Computed values

We ran MACE-MPA-0 (machine-learned potential) on PbPd$_4$Si in Pmmn (remark: without LO-TO splitting) and found that its highest phonon wavenumber at q = 0 (without LO–TO splitting) is 364 cm^-1.

When Zn$_3$Cd$_3$S$_5$Se in P3m1 is calculated with MACE-MPA-0 (machine-learned potential) (remark: without LO-TO splitting), the highest phonon wavenumber at q = 0 (without LO–TO splitting) is 309 cm^-1.

We ran GFN1-xTB (tight binding) on Mo$_2$WTaS$_8$ in P3m1 (remark: doubtful: it relaxed to a cell whose proportions differ from the given one's by over 8%; without LO-TO splitting) and found that its highest phonon wavenumber at q = 0 (without LO–TO splitting) is 441 cm^-1.

We ran GGA-PBEsol on ordered Sc$_{0.5}$In$_{0.5}$N in C2/m ([001], [010] shear strain component = +2.25%) (remark: without LO-TO splitting) and found that its highest phonon wavenumber at q = 0 (without LO–TO splitting) is 584 cm^-1.

We ran PET-MAD-S 1.6 (machine-learned potential) on Pb2Hg3SeTe4 in Imm2 (remark: without LO-TO splitting) and found that its highest phonon wavenumber at q = 0 (without LO–TO splitting) is 166 cm^-1.

We ran GGA-PBEsol on wolframite-type scandium tantalate (ε$_{biax}$ = -3% in the (001) plane) (remark: without LO-TO splitting) and found that its highest phonon wavenumber at q = 0 (without LO–TO splitting) is 852 cm^-1.

When indium oxyfluoride (InOF) in Fddd ([100], [010] shear strain component = +2.25%) is calculated with GGA-PBEsol (remark: without LO-TO splitting), the highest phonon wavenumber at q = 0 (without LO–TO splitting) is 599 cm^-1.

When AlInO$_3$ in R3c is calculated with MACE-MPA-0 (machine-learned potential) (remark: without LO-TO splitting), the highest phonon wavenumber at q = 0 (without LO–TO splitting) is 650 cm^-1.

When Ti2SiSn in Pmmm is calculated with PET-OMat-S (machine-learned potential) (remark: without LO-TO splitting), the highest phonon wavenumber at q = 0 (without LO–TO splitting) is 311 cm^-1.

When NaSbTe$_2$ in R$\bar{3}$m is calculated with PBE+D3(BJ) (remark: doubtful; without LO-TO splitting), the highest phonon wavenumber at q = 0 (without LO–TO splitting) is 280 cm^-1.

We ran optB88-vdW on half-Heusler yttrium platinum bismuthide (remark: without LO-TO splitting) and found that its highest phonon wavenumber at q = 0 (without LO–TO splitting) is 156 cm^-1.

When Ca$_2$AsH in P4/mmm is calculated with GGA-PBE (remark: without LO-TO splitting), the highest phonon wavenumber at q = 0 (without LO–TO splitting) is 794 cm^-1.

When MnCrLa$_2$S$_6$ in Fm$\bar{3}$m is calculated with MACE-MPA-0 (machine-learned potential) (remark: without LO-TO splitting), the highest phonon wavenumber at q = 0 (without LO–TO splitting) is 339 cm^-1.

When Fe$_4$ZrCa in F$\bar{4}$3m is calculated with MACE-MPA-0 (machine-learned potential) (remark: without LO-TO splitting), the highest phonon wavenumber at q = 0 (without LO–TO splitting) is 232 cm^-1.

We ran MACE-MPA-0 (machine-learned potential) on L12 trititanium aluminide (remark: without LO-TO splitting) and found that its highest phonon wavenumber at q = 0 (without LO–TO splitting) is 224 cm^-1.

We ran GGA-PBEsol on ZnCd$_2$Pt in P4/mmm (remark: without LO-TO splitting) and found that its highest phonon wavenumber at q = 0 (without LO–TO splitting) is 187 cm^-1.

We ran PET-OMat-S (machine-learned potential) on Sr$_6$N$_2$PSb in P4/mmm (lattice fixed to that of Ca$_6$N$_2$PSb) (remark: without LO-TO splitting) and found that its highest phonon wavenumber at q = 0 (without LO–TO splitting) is 518 cm^-1.

We ran MACE-MPA-0 (machine-learned potential) on CoPt3Si8 in Pmmm (remark: without LO-TO splitting) and found that its highest phonon wavenumber at q = 0 (without LO–TO splitting) is 343 cm^-1.

When wurtzite indium arsenide in P6$_3$mc (+1% [1$\bar{1}$00] uniaxial strain) is calculated with GGA-PBE (remark: without LO-TO splitting), the highest phonon wavenumber at q = 0 (without LO–TO splitting) is 200 cm^-1. Experiment gives InAs (P63mc) a highest zone-centre phonon of 217.2 cm⁻¹ (nanostructure, 78 K, Raman scattering).

We ran DFT-LDA on zinc-blende SiGe in F-43m (+1.5% biaxial strain in the (001) plane) (remark: without LO-TO splitting) and found that its highest phonon wavenumber at q = 0 (without LO–TO splitting) is 408 cm^-1. Experiment gives Si0.5Ge0.5 (diamond-type random alloy, Fd-3m) a highest zone-centre phonon of 490 cm⁻¹ (film, 300 K, Raman scattering).

We ran GGA-PBEsol on PdRb$_2$F$_6$ in Fm$\bar{3}$m (ε$_{biax}$ = -3% in the (001) plane) (remark: without LO-TO splitting) and found that its highest phonon wavenumber at q = 0 (without LO–TO splitting) is 595 cm^-1.

We ran GGA-PBEsol on 4H-silicon carbide (under an applied pressure of 6 GPa) (remark: without LO-TO splitting) and found that its highest phonon wavenumber at q = 0 (without LO–TO splitting) is 935 cm^-1. Experimentally, SiC (3C (zinc blende), F-43m) at ambient pressure has a highest zone-centre phonon of 797.5 cm⁻¹ (292 K, FTIR reflectance).

We ran DFT-LDA on ordered Sn$_{0.5}$Ge$_{0.5}$O$_2$ in Cmmm (remark: without LO-TO splitting) and found that its highest phonon wavenumber at q = 0 (without LO–TO splitting) is 800 cm^-1.

We ran SevenNet-0 (machine-learned potential) on GaAlBAs3 in P3m1 (+0.8% biaxial strain in the (0001) plane) (remark: without LO-TO splitting) and found that its highest phonon wavenumber at q = 0 (without LO–TO splitting) is 536 cm^-1.